Computed values

LDA+SOC predicts that SnReS4 (space group C2/m) (at 4 GPa) has a net magnetic moment of 0.00 μB/atom.
hybrid DFT (HSE06) gives CrPbCs$_2$Cl$_6$ (space group Fm$\bar{3}$m, cubic) (ferromagnetic) a net magnetic moment of 0.40 μB/atom.
DFT (r2SCAN) gives infinite-layer NiLaO$_2$ (+2.4% [001] uniaxial strain, lateral dimensions fixed) a net magnetic moment of 0.23 μB/atom.
PBEsol+U+SOC gives CmSe2 (space group Fm-3m) a net magnetic moment of 2.08 μB/atom.
hybrid DFT (HSE06) predicts that Mn2Fe3Tl4 (space group P-3m1) (at 12 GPa) has a net magnetic moment of 1.82 μB/atom.
DFT (r2SCAN) predicts that WV2O6 (space group P42/mnm) (-0.75% uniaxial strain along [100]) has a net magnetic moment of 0.44 μB/atom.
TM gives URb$_2$Br$_6$ (space group Fm$\bar{3}$m, cubic) a net magnetic moment of 0.22 μB/atom.
Experiment gives Fe5B2Si (I4/mcm) a net moment of 1.13 μB/atom (at 5 K, from the magnetisation in 5 T, on a polycrystal). DFT (PBEsol) gives Fe5B2Si (space group I4/mcm) (at 9 GPa) a net magnetic moment of 0.92 μB/atom.
SCAN+rVV10 predicts that PbFeTi (space group P6$_3$/mmc, hexagonal) (remark: not the ground state; doubtful) has a net magnetic moment of 0.55 μB/atom.
BLYP gives Fe$_3$VZr$_2$ (space group R$\bar{3}$m, rhombohedral) (120° magnetic order) a net magnetic moment of 0.00 μB/atom.
r2SCAN+rVV10 predicts that Ag$_5$Ti (space group Cmmm, orthorhombic) (keeping the MnAg$_5$ lattice) has a net magnetic moment of 0.26 μB/atom.
DFT (r2SCAN) predicts that SnMn$_2$YSi (space group I4mm, tetragonal) has a net magnetic moment of 0.00 μB/atom.
DFT (PBEsol) predicts that V$_2$RbS$_2$O (space group P4/mmm, tetragonal) has a net magnetic moment of 0.00 μB/atom.
DFT (r2SCAN) gives Sn$_2$MnIn$_2$S$_6$ (space group C2/m, monoclinic) a net magnetic moment of 0.45 μB/atom.
DFT (PBEsol) gives RuInF6 (space group R-3m) (remark: not the ground state) a net magnetic moment of 0.37 μB/atom.
Experimentally, unstrained Co2MnSi (L2_1 full Heusler, Fm-3m) has a saturation moment per atom of 1.268 μB (4 K, neutron diffraction). MS-PBEl predicts that Heusler Co$_2$MnSi (+2% biaxial strain parallel to (111), zero out-of-plane strain) has a net magnetic moment of 1.25 μB/atom.
HSE03 gives MoCrN$_2$ (space group P4/mmm, tetragonal) (under 9 GPa) (remark: doubtful: the run may have ended in a false, metastable or unconverged electronic or spin state) a net magnetic moment of 0.33 μB/atom.
MS1 predicts that Cu$_2$CoMo (space group P4/mmm, tetragonal) (keeping the MoCoNi$_2$ lattice) has a net magnetic moment of 0.72 μB/atom.
hybrid DFT (HSE06) gives MoRaF$_6$ (space group R$\bar{3}$m, rhombohedral) ((11$\bar{2}$0)-plane biaxial strain: +2%) a net magnetic moment of 0.25 μB/atom.
DFT-LDA predicts that CrCoGe (space group P63/mmc) has a net magnetic moment of 0.60 μB/atom.
DFT (PBEsol) gives NiCo$_2$Fe (space group P2/m, monoclinic) a net magnetic moment of 1.59 μB/atom.
hybrid DFT (HSE06) gives SmRbO$_2$ (space group R$\bar{3}$m, rhombohedral) a net magnetic moment of 1.25 μB/atom.
DFT-LDA predicts that PdMnSeS$_3$ (space group Cm, monoclinic) (-0.8% strain applied along the [010] axis) has a net magnetic moment of 0.45 μB/atom.
DFT (r2SCAN) predicts that FeCo2Pt5 (space group Cmmm) has a net magnetic moment of 1.17 μB/atom.